Crystal & Symmetry & System & Theory & Average volume per atom [Å³/atom] & observed \\
\hline
cubic ZnTe & - & -3% axial strain in the [110] direction & Stillinger-Weber (force field) & 28.1 & unstrained ZnTe (F-43m): volume 28.22 Å³/atom (diffraction) \\
Hf$_3$TiO$_8$ & Cmmm, no. 65 & - & r²SCAN & 10.3 & - \\
WNbCo$_6$ & P4/mmm, no. 123 & under biaxial strain of +1.2% in the (001) plane & r²SCAN & 11.6 & - \\
ZrTi$_3$O$_8$ & Cm, no. 8 & +1% axial strain in the [100] direction & PET-MAD-S 1.6+D3(BJ) (machine-learned potential) & 12.1 & - \\
Hf2GeSiO8 & I-4 & -1.2% biaxial strain in the (110) plane & PBEsol & 9.8 & - \\
TaNbP$_2$ & Imm2, no. 44 & under biaxial strain of +1.5% in the (001) plane & SevenNet-l3i5 (machine-learned potential) & 16.3 & - \\
MoFe2B4 & Immm & - & PBEsol & 8.1 & volume 8.47 Å³/atom (diffraction) \\
CsNbF$_6$ & R-3, no. 148 & -1% axial strain in the [0001] direction & PBEsol & 18.6 & unstrained CsNbF6 (R-3): volume 18.22 Å³/atom (diffraction) \\
Na16TbNi12 & I-43m & - & PBE & 19.2 & - \\
GeTiO4 & Cmmm & - & LDA & 9.7 & - \\
WMo$_2$Si$_6$ & C222, no. 21 & - & PET-OMat-S (machine-learned potential) & 13.6 & - \\
Ba$_2$BiTaO$_6$ & Pmm2, no. 25 & - & PBE & 18.3 & - \\
Ag$_4$CuAl$_5$ & P-6m2, no. 187 & - & PET-OMat-S (machine-learned potential) & 16.2 & - \\
TiF2 & Fm-3m & - & PBEsol & 11.0 & volume 11.42 Å³/atom (diffraction) \\
SnSb$_2$O$_6$ & R3, no. 146 & - & LDA & 14.6 & - \\
ZrWN2 & P-6 & -3% biaxial strain in the (0001) plane & PET-OMat-S (machine-learned potential) & 11.4 & - \\
CuAu-ordered InGaSb$_2$ & P-4m2, no. 115 & - & PBEsol & 31.5 & - \\
Tl$_2$SbBi & P4/mmm, no. 123 & +1% axial strain in the [001] direction & LDA & 28.7 & - \\
Ga4PAs3 & R3m & +0.5% biaxial strain in the (0001) plane & GFN1-xTB (tight binding) & 23.8 & - \\
Ta$_3$SbS$_{10}$ & P4mm, no. 99 & - & PET-OMat-S (machine-learned potential) & 38.9 & - \\
FePtNi$_6$ & Pmm2, no. 25 & under biaxial strain of +1% in the (010) plane & PBEsol & 11.3 & - \\
HfW$_2$MoN$_4$ & P-3m1, no. 164 & under biaxial strain of +3% in the (10-10) plane & PBE & 11.0 & - \\
CsCl-type AuMg & - & - & MS2 & 17.3 & volume 17.31 Å³/atom (diffraction) \\
Si$_5$Ge$_3$Sn$_2$ & R3m, no. 160 & - & GFN1-xTB (tight binding) & 24.7 & - \\